DFT results

## potassium monofluorophosphate in Pnma, orthorhombic, +1.2% uniaxial deformation along [100]
r2SCAN meta-GGA results
remark: doubtful
harmonic mean of the directional hole effective masses: 3.460 m0

## GaBi₃Al₄O₁₂ in R3, rhombohedral
SevenNet-l3i5 (machine-learned potential) results
Hill-averaged shear modulus GH: 77.58 GPa
E_Hill: 197.6 GPa
elastic stiffness c11: 291.2 GPa
elastic stiffness c12: 125.0 GPa
elastic stiffness c13: 62.55 GPa
elastic stiffness c33: 243.4 GPa

## KMgAs in P4/nmm, +3% biaxial strain in the (100) plane, other dimensions held
DFT (PBE) results
nearest-neighbor distance averaged over all atoms: 3.006 Å
shortest K nearest-neighbour distance: 3.542 Å
longest K–X distance (X = first-shell neighbor): 3.774 Å

## titanium in P6/mmm, hexagonal, at p = 8 GPa
DFT (PBEsol) results
atomic volume: 15.5 Å³/atom
experiment: Ti (P63/mmc) at ambient pressure: volume = 17.66 Å³/atom (diffraction)

## cubic perovskite strontium titanate, uniaxially strained by -1.5% along [001], zero transverse strain
rigid-ion Morse (force field) results
energy relative to the unstrained structure: 2.276 meV per atom
axial stress under uniaxial loading (tensile positive): -4.133 GPa

## ZB indium arsenide, (110) plane strained biaxially by +1%
DFT (PBE) results
calculated density: 5.287 g/cm^3
nearest-neighbor distance averaged over all atoms: 2.680 Å
shortest In nearest-neighbour distance: 2.680 Å
longest In–X distance (X = first-shell neighbor): 2.690 Å
relative change in the (110) interplanar spacing: -0.681 %
experiment: unstrained InAs (cubic -43m, F-43m): density = 5672 kg/m³

## InGa5AsSb5 in Pmm2
DFT (PBEsol) results
atomic volume: 28.4 Å³/atom

## KLaSn2O6 in P4/mmm
BLYP+D3(BJ) results
theoretical smallest direct gap: 1.289 eV

## Cs₂CdS₂O₆ in R3̄m, rhombohedral
DFT (PBEsol) results
heat of formation: -1.62 eV atom⁻¹

## Li₅Cl₄Br in Immm, orthorhombic, (010) plane strained biaxially by +1.2%
DFT (PBEsol) results
energy relative to the unstrained structure: 0.831 meV per atom
average in-plane stress (tensile positive): 0.750 GPa

## Sc5In2N7 in I4/mmm, +2% biaxial strain in the (110) plane
DFT (PBE) results
relative change in the (110) interplanar spacing: -1.280 %

## Al₄TeSeS₂ in P3m1, trigonal, (0001) plane strained biaxially by +1%
PBE+D3(BJ) results
remark: without LO-TO splitting
highest phonon wavenumber at q = 0 (without LO–TO splitting): 463 cm^-1

## MoZrTaSe₆, two-dimensional structure
DFT-LDA results
remark: doubtful
average DOS within approximately ±0.2 eV of the Fermi level: 0.612 states/eV per atom

## copper indium oxide in R3m, rhombohedral
DFT (PBE) results
heat of formation: -0.89 eV atom⁻¹

## ZnCl2 in R-3m, at 1.5 GPa
GW (G0W0 from PBEsol) results
theoretical band gap: 6.22 eV

## TaNbO5 in Pm
DFT (PBEsol) results
lowest zone-center optical phonon frequency (negative if imaginary): -164.4 cm^-1

## Ge4SnSe5 in I4/mmm
PET-OMat-S (machine-learned potential) results
lowest zone-center optical phonon frequency (negative if imaginary): -105.3 cm^-1

## GeSi₂N₄ in Pm, monoclinic
DFT (PBE) results
atomic volume: 11.4 Å³/atom

## AuCuSn₂ in P3̄m1, trigonal, -1.5% uniaxial deformation along [0001]
PET-OMAD-S (machine-learned potential) results
energy relative to the unstrained structure: 1.447 meV per atom
axial stress under uniaxial loading (tensile positive): -1.581 GPa

## Sr2ZrSnO6 in P4/m, +1% biaxial strain in the (110) plane
rigid-ion Morse (force field) results
energy relative to the unstrained structure: 3.131 meV per atom
average in-plane stress (tensile positive): 3.560 GPa

## Hf3TaS3Se5, sheet, +1% biaxial strain in its plane
DFT-LDA results
nearest-neighbor distance averaged over all atoms: 2.533 Å
thickness between the outermost atoms: 3.240 Å
shortest Se nearest-neighbour distance: 2.579 Å
longest Se–X distance (X = first-shell neighbor): 2.654 Å

## YNbCS in R3m, rhombohedral
r2SCAN meta-GGA results
heat of formation: -1.19 eV atom⁻¹

## K2HgO2 in I4/mmm, -1% uniaxial strain along [110]
PET-OMat-S (machine-learned potential) results
atomic volume: 22.5 Å³/atom
experiment: unstrained K2HgO2 (I4/mmm): volume = 21.47 Å³/atom (diffraction)

## W₂Re₂S₇Se in Pm, monoclinic
r²SCAN+D3(BJ) results
average DOS within approximately ±0.4 eV of the Fermi level: 0.378 states/eV per atom